DFT results

MnPd in Pm3̄m | PBEsol | volume 13.8 A^3/atom; vs observed: volume 15.63 Å³/atom (diffraction)
Ba₂GaSe₄ in P2₁/c | r²SCANh | volume 31.1 A^3/atom
antifluorite Na2Se in Fm-3m | vdW-DF3-opt2 | volume 25.9 A^3/atom; vs observed: volume 26.31 Å³/atom (diffraction)
PdCrO₂ delafossite | rev-vdW-DF2 | volume 11.1 A^3/atom
CsCl-type CsI in Pm3̄m | PBE+D3 | volume 47.5 A^3/atom; vs observed: volume 47.62 Å³/atom (diffraction)
Nb5Si3 in I4/mcm | HSE06 | volume 15.9 A^3/atom; vs observed: volume 16.03 Å³/atom (diffraction)
monoclinic BiMnO₃ in C2/c | optB88-vdW | volume 12.3 A^3/atom
Cu2Sb in P4/nmm | PBE | volume 16.7 A^3/atom; vs observed: volume 16.28 Å³/atom (diffraction)
Cs3Sb2Br9 in P-3m1 | vdW-DF3-opt2 | volume 36.4 A^3/atom; vs observed: volume 37.80 Å³/atom (diffraction)
3R-CuCrO₂ | rVV10 | volume 11.2 A^3/atom; vs observed: volume 10.91 Å³/atom (diffraction)
orthorhombic BaI₂ in Pnma | BEEF-vdW | volume 45.0 A^3/atom; vs observed: volume 42.18 Å³/atom (diffraction)
CrS in C2/c | LDA | volume 12.2 A^3/atom; vs observed: CrS (P63/mmc): volume 14.81 Å³/atom (diffraction)
CsErZnTe₃ in Cmcm | optB86b-vdW | volume 34.9 A^3/atom; vs observed: volume 35.01 Å³/atom (153 K, diffraction)
Gd(NO₃)(OH)₂ in P2₁ | LDA | volume 9.2 A^3/atom; vs observed: volume 10.11 Å³/atom (296 K, diffraction)
Re2O7 in P212121 | r²SCAN | volume 14.7 A^3/atom; vs observed: volume 14.38 Å³/atom (diffraction)
rock-salt YbS in Fm3̄m | revTPSS | volume 20.8 A^3/atom; vs observed: volume 22.87 Å³/atom (diffraction)
potassium red bronze (KMo₃O₉) | revTPSS | volume 14.6 A^3/atom; vs observed: volume 13.59 Å³/atom (diffraction)
Pd₂Ga in Pnma | PBEsol | volume 14.3 A^3/atom; vs observed: volume 14.43 Å³/atom (295 K, diffraction)
CaCl2-type CaBr₂ | r²SCAN-L | volume 32.5 A^3/atom; vs observed: volume 32.74 Å³/atom (diffraction)
Tl₂SnS₃ in C2/m | r²SCAN+D4 | volume 27.9 A^3/atom; vs observed: volume 27.15 Å³/atom (diffraction)
Ca₁₀Ge₁₆B₆O₅₁ in Pba2 | LDA | volume 10.9 A^3/atom
Yb2Ni12P7 in P-6 | PBE+D3 | volume 11.9 A^3/atom; vs observed: volume 12.36 Å³/atom (diffraction)
quartz-type GaAsO₄ | r²SCANh | volume 13.7 A^3/atom; vs observed: volume 13.63 Å³/atom (293 K, diffraction)
Cs₂CO₃ in P2₁/c | PBEsol | volume 20.9 A^3/atom; vs observed: volume 21.21 Å³/atom (diffraction)
orthorhombic Mo₂C | r²SCAN+D3 | volume 12.3 A^3/atom
Fe₂B₂O₅ in P1̄ | BLYP | volume 10.4 A^3/atom
alpha-Tb | optB88-vdW | volume 31.2 A^3/atom; vs observed: volume 31.97 Å³/atom (diffraction)
fcc Ir in Fm-3m | HSE06+D3 | volume 13.6 A^3/atom; vs observed: volume 14.15 Å³/atom (diffraction)
rock-salt TmTe, explicit 4f valence electrons | LDA | volume 27.9 A^3/atom; vs observed: volume 31.82 Å³/atom (diffraction)
CsCl-type ScRu | LAK | volume 17.0 A^3/atom; vs observed: volume 16.43 Å³/atom (diffraction)
half-Heusler NbFeSb | LAK | volume 18.0 A^3/atom
tetragonal BiOCl in P4/nmm | LDA | volume 17.7 A^3/atom; vs observed: volume 18.52 Å³/atom (diffraction)